Formula; Symmetry; Case; Method; Volume [Å³ per atom]; experiment
KGeSb; R3m; -; SG4; 31.3; -
C40 CrSi2; -; uniaxially strained by -2.4% along [0001]; PBEsol; 11.4; unstrained CrSi2 (P6422): volume 12.02 Å³/atom (diffraction)
ε-Fe2N-type V2C; -; -; optPBE-vdW; 11.0; V2C (Pbcn): volume 10.99 Å³/atom (diffraction)
Cs4TlI4Cl; #79; uniaxially strained by +0.8% along [100]; HSE06; 54.7; -